Calculated properties

When tetragonal In₂Al₃As₅ in I4̄m2 (external pressure of 1 GPa) is calculated with MACE-MPA-0+D3(BJ) (machine-learned potential) (remark: without LO-TO splitting), the highest-frequency Γ mode without LO–TO splitting is 356 cm-1.

When MgAl₂O₄ spinel (-1.2% uniaxial deformation along [111]) is calculated with PBEsol, the volume per atom is 9.4 Å³ per atom. Experiment gives unstrained MgAl2O4 (Fd-3m) a volume of 9.42 Å³/atom (diffraction).

We ran MACE-MPA-0 (machine-learned potential) on rhombohedral Mo₂Ru₄AgAl in R3̄m and found that its E_f is 0.02 eV per atom.

We ran r2SCAN on cubic PtNiAl₂ in Fm3̄m (remark: without LO-TO splitting) and found that its highest-frequency Γ mode without LO–TO splitting is 323 cm-1.

When orthorhombic Na₂PdF₃Br in Amm2 is calculated with OFR2, the E_f is -1.83 eV per atom.

We ran PBEsol on Ti3Mo3Ge2Si in P-62m (+2% uniaxial strain along [0001]) and found that its min. optical phonon freq. at Γ (imag. as negative) is 123.0 cm-1.

We ran HSE06 on monoclinic KTlCu₄Nb₂S₈ in Pm and found that its E_f is -0.86 eV per atom.

When Fr2KBiH2F4 in I4/mmm is calculated with MS-PBEl, the calculated VBM–CBM gap is 2.79 eV.